DFT results

## AsLi₂O₁₂SbSr₆ (R3̄)
DFT (PBEsol) results
harmonic mean of the directional hole effective masses: 2.066 m₀

## NbO₆Pb₂Ru (P4/mmm), lattice fixed to that of Ba₂RuNbO₆
DFT (PBE) results
total magnetic moment per atom: 0.11 μB/atom

## MgO₄Sn₃ (Amm2), biaxially strained by +1.6% in the (001) plane
PBE+D3(BJ) results
length of lattice vector a: 3.968 Å
b-axis lattice constant: 7.668 Å
cell parameter along the c axis: 9.267 Å
ρ_calc: 5.234 g/cc
average distance from each atom to its closest neighbor: 2.125 Å
shortest O nearest-neighbour distance: 2.013 Å

## BaPdNiAs2 (I-4m2)
vdW-DF results
V/N: 23.0 A^3/atom

## AsCs₂PZr (Immm)
DFT (PBEsol) results
remark: doubtful: it relaxed to a cell whose proportions differ from the given one's by over 8%
V/N: 36.2 A^3/atom

## ordered Si₁.₅Ge₀.₅Ga (F222)
PET-OMat-S (machine-learned potential) results
remark: without LO-TO splitting
top zone-centre optical mode: 312 cm-1

## Mg2SnSiN4 (I-4)
PET-OMAD-S (machine-learned potential) results
remark: without LO-TO splitting
top zone-centre optical mode: 757 cm-1

## Hf₅N₅O₂ (C2/m)
MACE-MPA-0 (machine-learned potential) results
heat of formation: -2.20 eV/atom

## Heusler Co₂GaMn (Fm3̄m), +4.5% axial strain in the [110] direction
DFT (PBE) results
total magnetic moment per atom: 1.02 μB/atom
measured: unstrained Co2GaMn (cubic Heusler, Fm-3m): saturation moment per atom 1 μB

## RuIr (R-3m)
r2SCAN meta-GGA results
density of states N(E) averaged over approximately EF ± 0.2 eV: 0.861 states/eV per atom
mean carrier speed at the Fermi energy: 7.445 10⁵ m/s

## nickel, initial structure: Fmmm
DFT (PBE) results
density of states N(E) averaged over approximately EF ± 0.2 eV: 1.694 states/eV per atom
mean carrier speed at the Fermi energy: 2.796 10⁵ m/s
DOS spin polarization near EF: -79.90 %
Hill shear modulus: 94.54 GPa
VRH-averaged elastic modulus E: 244.4 GPa
C11: 275.0 GPa
measured: shear modulus 77 GPa (approximate), Young's modulus 200 GPa (fcc, 298 K), C11 250 GPa (298 K)

## NiFeCr4S8 (F-43m)
DFT (PBEsol) results
remark: not the ground state
density of states N(E) averaged over approximately EF ± 0.4 eV: 0.602 states/eV per atom
DOS spin polarization near EF: 1.61 %
largest atomic spin magnetic moment: 2.578 μ_B

## α-tellurium dioxide, ε = -3.6% along [110], all other strain components zero
HSE06@PBE results
computed smallest direct gap: 4.020 eV
measured: unstrained TeO2 (alpha-TeO2 (paratellurite), P41212): smallest direct gap 3.79 eV (powder, diffuse reflectance spectroscopy)

## ordered Hf₀.₆Zr₀.₄Se₂ (P3̄m1), biaxially strained by +1% in the (0001) plane
PBE+D3(BJ) results
computed smallest direct gap: 0.913 eV

## ReSe₈W₃ (P6̄m2), 6 GPa
PBE+D3(BJ) results
length of lattice vector a: 3.205 Å
cell parameter along the c axis: 24.42 Å
ρ_calc: 10.47 g/cc
average distance from each atom to its closest neighbor: 2.512 Å
shortest Se nearest-neighbour distance: 2.511 Å
maximum first-shell bond length around selenium: 2.513 Å

## SiTeO4 (Cmmm), on the lattice of GeTeO4
DFT (PBEsol) results
lowest optical phonon frequency at Γ (imaginary shown as negative): -158.2 cm-1

## NbO₈Sc₂Ta (C2)
r2SCAN meta-GGA results
V/N: 11.8 A^3/atom

## V3BiSb (R-3m), +1% biaxial strain in the (0001) plane, other dimensions held
r2SCAN meta-GGA results
density of states N(E) averaged over approximately EF ± 0.2 eV: 0.978 states/eV per atom
elastic strain energy: 2.775 meV/atom
average in-plane stress (tensile positive): 2.453 GPa

## GeSi₂ (P3m1), ε = +2% along [0001], all other strain components zero
PW91 results
conduction-band effective mass: 0.29 m₀

## WMoCSi (Pmm2), +1% biaxial strain in the (100) plane
DFT-LDA results
density of states N(E) averaged over approximately EF ± 0.2 eV: 0.488 states/eV per atom
mean carrier speed at the Fermi energy: 3.859 10⁵ m/s
elastic strain energy: 2.049 meV/atom
average in-plane stress (tensile positive): 3.018 GPa

## NbRu₃Ta₂ (P4/mmm), applied [100]–[001] shear of +1.5%
PET-MAD-S 1.6 (machine-learned potential) results
elastic strain energy: 0.477 meV/atom
σ_shear: 0.627 GPa

## N₂NbTi (C2/m), biaxially strained by -1% in the (001) plane
DFT (PBEsol) results
length of lattice vector a: 13.10 Å
b-axis lattice constant: 2.994 Å
cell parameter along the c axis: 6.146 Å
ρ_calc: 7.149 g/cc
average distance from each atom to its closest neighbor: 2.100 Å
shortest Ti nearest-neighbour distance: 2.074 Å

## Ge4S2SeTe (Pm), +1% biaxial strain in the (001) plane
rev-vdW-DF2 results
maximum first-shell bond length around germanium: 2.621 Å
perpendicular strain ε⊥ along the (001) normal: -0.497 %

## LiPd2FeO4 (C2/m), +1% biaxial strain in the (010) plane
PET-OMat-S (machine-learned potential) results
elastic strain energy: 1.965 meV/atom
average in-plane stress (tensile positive): 2.801 GPa

## ScIn2AlN4 (Fmmm)
PET-OMat-S (machine-learned potential) results
heat of formation: -0.55 eV/atom

## Co₇Mo₄Ti₂ (R3m)
PW91 results
density of states N(E) averaged over approximately EF ± 0.4 eV: 1.254 states/eV per atom

## Ga₂InP₃ (I4̄m2)
GW (G₀W₀@PBE) results
computed band-gap energy: 1.91 eV

## S₄TaW (P6̄m2), biaxially strained by +3% in the (0001) plane
DFT-LDA results
density of states N(E) averaged over approximately EF ± 0.2 eV: 0.435 states/eV per atom

## Pb₂Se₂SnTe (I4/mmm)
DFT (PBE) results
heat of formation: -0.52 eV/atom

## HfReV (Imma), applied [001]–[100] shear of +3%
PET-MAD-S 1.6 (machine-learned potential) results
elastic strain energy: 2.863 meV/atom
σ_shear: 1.889 GPa

## wurtzite aluminum arsenide, biaxially strained by -2% in the (101̄0) plane
SevenNet-l3i5+D3(BJ) (machine-learned potential) results
lowest optical phonon frequency at Γ (imaginary shown as negative): 67.39 cm-1

## rutile tin dioxide (P4₂/mnm), +1.5% axial strain in the [001] direction
DFT (PBEsol) results
computed smallest direct gap: 0.815 eV
measured: unstrained SnO2 (rutile, P42/mnm): band gap 3.6 eV (single crystal)